DFT results

Task: estimate the PBEsol result for SrCaMg2Zn2Ge4 in C222 (+2% [001] uniaxial strain).
Answer: density of states within about 0.2 eV of the Fermi energy 0.330 states/eV per atom, strain energy 1.331 meV atom⁻¹ and uniaxial tensile stress (negative in compression) 1.181 GPa

Task: estimate the PBEsol result for CaFeSn in P4/nmm.
Answer: heat of formation -0.2 eV per atom

Q: What does HSE06 give for K4CuCl5 in R3m?
A: The theoretical density is 1.738 g/cc, the average distance from each atom to its closest neighbor is 2.821 angstrom, the a-axis lattice constant is 4.667 angstrom, the length of lattice vector c is 60.37 angstrom and the ⟨d⟩ from the K site to its 4 NNs is 2.996 angstrom.

Q: What does PET-OMat-S (machine-learned potential) give for Sc3NiZn2 in P4/mmm?
A: The heat of formation is -0.4 eV per atom.

Task: estimate the rVV10 result for SnBrI in Pnma.
Answer: compression modulus 17 GPa

Q: What does r2SCAN-L give for alpha-molybdenum diboride in P6/mmm (+3% biaxial (11-20) strain at constant perpendicular cell length)?
A: The density of states within about 0.2 eV of the Fermi energy is 0.577 states/eV per atom, the average Fermi velocity is 5.638 10⁵ m/s, the strain energy is 31.95 meV atom⁻¹ and the mean in-plane stress (negative in compression) is 18.61 GPa.

Q: What does PET-OMat-S (machine-learned potential) give for Sc2N3 in P-3m1 (on the lattice of U2N3) (remark: without LO-TO splitting)?
A: The top zone-centre optical mode is 427 cm⁻¹.

As measured, unstrained Si (Fd-3m) has a volume of 20.02 Å³/atom (300 K, diffraction).
Q: What does HSE06 give for elemental silicon (Si) in C2/m ((010)-plane biaxial strain: +1.2%)?
A: The mean atomic volume is 21 Å3/atom.

Q: What does optB88-vdW give for TaCo2 in Fd-3m?
A: The calculated E_gap is 0.0 eV.

Task: estimate the LDA result for RbKC2O2 in Cmcm (-1.5% [010] uniaxial strain).
Answer: electron effective mass m* 0.63 m₀

Task: estimate the HSE06 result for La3CeCu2O8 in Amm2 (under 4 GPa).
Answer: calculated E_gap 0.0 eV

Task: estimate the TM result for Pt5Au in Cmmm.
Answer: reflectance (589 nm) 75.50 %, RI at 589 nm 1.996, optical extinction coefficient at a wavelength of 589 nm 4.859, RI at 193 nm 1.617 and optical extinction coefficient at a wavelength of 193 nm 1.244

Task: estimate the SevenNet-0 (machine-learned potential) result for Zn3Mn3Se2Te4 in P3m1 (remark: without LO-TO splitting).
Answer: top zone-centre optical mode 226 cm⁻¹

Q: What does rVV10 give for C14H4Te12 in P-1 (under 3 GPa)?
A: The calculated E_gap is 0.0 eV.

Q: What does PBEsol give for Mg6Zn4Se2TeS7 in Pm?
A: The heat of formation is -1.0 eV per atom.

Task: estimate the HSE06 result for Pt4S in P-421c (under 5 GPa).
Answer: calculated E_gap 0.0 eV

Task: estimate the PBEsol result for KTlIn2ICl3 in Pm.
Answer: heat of formation -1.0 eV per atom

Q: What does optB88-vdW give for La2BiTe in Cmme (+1.5% biaxial (001) strain at constant perpendicular cell length)?
A: The density of states within about 0.4 eV of the Fermi energy is 0.603 states/eV per atom.

Task: estimate the HSE06+D3 result for C7H4Br2O in P21/m ((010)-plane biaxial strain: +1.5%).
Answer: a-axis lattice constant 4.149 angstrom, unit cell dimension b 14.76 angstrom, length of lattice vector c 6.235 angstrom, theoretical density 2.297 g/cc, average distance from each atom to its closest neighbor 1.259 angstrom and shortest bond length from H to its first coordination sphere 1.084 angstrom

Q: What does PBEsol give for ZrTa5C4 in P3m1?
A: The density of states within about 0.2 eV of the Fermi energy is 0.557 states/eV per atom.

Task: estimate the HSEsol result for B20 PtAl (+1.5% [110] uniaxial strain).
Answer: mean atomic volume 14 Å3/atom

Task: estimate the HSE06 result for Al4Si2SeS in Aem2.
Answer: ΔE vs. I-4 order 33.39 meV atom⁻¹

As measured, N2 (Pa-3) has an optical gap of 8.5 eV (film, 6 K, VUV absorption).
Task: estimate the r2SCAN+D3(BJ) result for elemental nitrogen (N) in C2/m (under 2 GPa).
Answer: calculated E_gap 7.1 eV

Task: estimate the evGW0@r2SCAN result for HP1-silicon(IV) sulfide.
Answer: calculated E_gap 5.2 eV

Q: What does PBEsol give for ZrGaAl2 in I4/mmm?
A: The density of states within about 0.2 eV of the Fermi energy is 0.310 states/eV per atom and the average Fermi velocity is 6.659 10⁵ m/s.

Q: What does HSE06 give for Sc4SnSe3 in Cmmm?
A: The mean atomic volume is 21 Å3/atom.

Q: What does r2SCAN+D3(BJ) give for C3H6N8 in P-1 (under 1 GPa)?
A: The calculated E_gap is 4.3 eV.

Task: estimate the r2SCAN+rVV10 result for Be2Zn5S7 in R3m.
Answer: mean atomic volume 18 Å3/atom

Task: estimate the rev-vdW-DF2+SOC result for MnFeGe in Pmmn (under 6 GPa).
Answer: magnetization M 1.6 μB per atom

Task: estimate the SevenNet-l3i5 (machine-learned potential) result for NaIn2Br3 in C2/c (C2-type order, 56% pairs of dissimilar atoms).
Answer: heat of formation -1.0 eV per atom

Task: estimate the HISS result for C10H10Br2N2 in P-1 (under 2 GPa).
Answer: calculated E_gap 2.3 eV

Q: What does WC give for TaW2Cu in Fm-3m (remark: doubtful)?
A: The density of states within about 0.2 eV of the Fermi energy is 0.824 states/eV per atom.